* tetragonal Al2FeHf2Ir2Ni (space group P-4m2): LDA density of states within about 0.2 eV of the Fermi level 0.529 states/eV per atom
* PdAu (space group R-3m), +3% biaxial strain in the (11-20) plane, other dimensions held: EAM (force field) energy relative to the unstrained cell 30.79 meV/atom, mean in-plane stress, positive in tension 9.560 GPa
* ScGa2 (space group Cmcm): r²SCAN density 5.546 g/cm³, mean distance to the nearest neighbour 2.770 Å, lattice constant a 4.221 Å, lattice constant b 14.11 Å, lattice constant c 3.707 Å, mean distance from the Ga site to its 8 nearest neighbours 2.866 Å
* orthorhombic HgS2Se2Zn3 (space group Pmm2): HSE06 computed band gap 1.64 eV
* rhombohedral In3Sc3Se8Sn (space group R-3m), P = 2 GPa: PET-MAD-S 1.6 (machine-learned potential) volume 25.7 Å³ per atom
* tetragonal AuGa12PtSr2 (space group I4/mmm), +3% isotropic strain within the (100) plane: PET-OMat-S (machine-learned potential) volume 21.3 Å³ per atom
* rhombohedral Al2As3Ga5Sb4 (space group R3m): LAK (remark: doubtful: it includes the strain energy of another functional's geometry) formation energy -0.33 eV per atom
* tetragonal CaMg4Sr5 (space group P4/mmm): PET-OMat-S (machine-learned potential) formation energy -0.03 eV per atom
* rhombohedral HgS4Te2Zn5 (space group R3): PBEsol formation energy -0.54 eV per atom
* monoclinic MoNbW (space group C2/m), P = 16 GPa: PBEsol volume 15.2 Å³ per atom
* trigonal F2HfO6P2 (space group P-3m1): vdW-DF-C09 (remark: doubtful) hole mass (harmonic mean over directions) 2.132 m_e
* Na4CdAs2 (space group R-3m), +1.2% biaxial strain in the (0001) plane: HSE06 mean electron effective mass 0.17 electron masses
* MgTe (space group F-43m), +0.5% biaxial strain in the (110) plane: WC energy relative to the unstrained cell 0.293 meV/atom, mean in-plane stress, positive in tension 0.265 GPa
* VPd5 (space group Cmmm), -1.6% biaxial strain in the (100) plane: r²SCAN (remark: doubtful: the average over energy may be far from the value at the Fermi level itself, and can even change the other way) density of states within about 0.2 eV of the Fermi level 0.989 states/eV per atom
* orthorhombic Co2Rh3 (space group Cmmm): PBEsol+SOC net magnetic moment 0.86 μB per atom
* trigonal strontium metatantalate (space group P-31m), -1.2% isotropic strain within the (10-10) plane: PBEsol volume 14.1 Å³ per atom [experimental value: unstrained SrTa2O6 (Pnma): volume 13.12 Å³/atom (diffraction)]
* CuAu-type NiPt: MACE-MPA-0 (machine-learned potential) volume 13.4 Å³ per atom
* rhombohedral HgPbSe2 (space group R-3m): r²SCAN density of states within about 0.2 eV of the Fermi level 0.139 states/eV per atom, energy relative to the P3m1 structure 51.98 meV/atom
* oxammite (C2H10N2O5), P = 8 GPa: LAK (remark: doubtful) hole mass (harmonic mean over directions) 2.447 m_e
* trigonal B4In2PSb5 (space group P3m1), +0.75% isotropic strain within the (0001) plane: PBEsol density of states within about 0.4 eV of the Fermi level 0.340 states/eV per atom
* rhombohedral Co7CuNb3Ti (space group R3m), [11-20] axis strained by -4.5%, remaining dimensions unchanged: r²SCAN density of states within about 0.4 eV of the Fermi level 1.272 states/eV per atom, uniaxial stress, positive in tension -21.36 GPa
* monoclinic ClHNiO (space group Cm), FM configuration: PBEsol+SOC largest spin moment on one atom 1.500 μB, largest orbital moment on one atom, in size 0.133 μB
* monoclinic CrFe3N4 (space group Pc): MACE-MPA-0 (machine-learned potential) lowest optical phonon at the zone centre (negative if imaginary) 25.38 cm⁻¹
* L12 Ni3Fe (space group Pm-3m): r²SCAN-L computed band gap 0.00 eV
* Ba6SiGeO2 (space group I-42m): PET-OMat-S (machine-learned potential) volume 31.8 Å³ per atom
* tetragonal AgIn8 (space group I4/mmm): PET-OMAD-S (machine-learned potential) lowest optical phonon at the zone centre (negative if imaginary) 24.92 cm⁻¹
* monoclinic Be3Ge4MgP8 (space group C2), -2.25% isotropic strain within the (001) plane: HSE12 computed smallest direct gap 1.692 eV
* Rb3KIn4As4H4 (space group R3m): PET-OMAD-S (machine-learned potential) volume 25.5 Å³ per atom
* rhombohedral Ge4STe3 (space group R3m): WC (remark: doubtful: it includes the strain energy of another functional's geometry) formation energy -0.11 eV per atom
* cubic CsPbCl3 (space group Pm-3m), -2% biaxial strain in the (001) plane: SCAN computed band gap 2.02 eV
* ZrTi2Se6 (space group C2/m), +2% biaxial strain in the (001) plane: rev-vdW-DF2 density of states within about 0.2 eV of the Fermi level 0.225 states/eV per atom, energy relative to the unstrained cell 3.146 meV/atom, mean in-plane stress, positive in tension 1.093 GPa
* YHfSb (space group P4/nmm): PET-MAD-S 1.6 (machine-learned potential) shear modulus (Hill average) 37.00 GPa, Young's modulus (Hill average) 95.70 GPa, elastic constant C11 101.8 GPa, elastic constant C12 73.63 GPa, elastic constant C13 46.92 GPa, elastic constant C33 158.5 GPa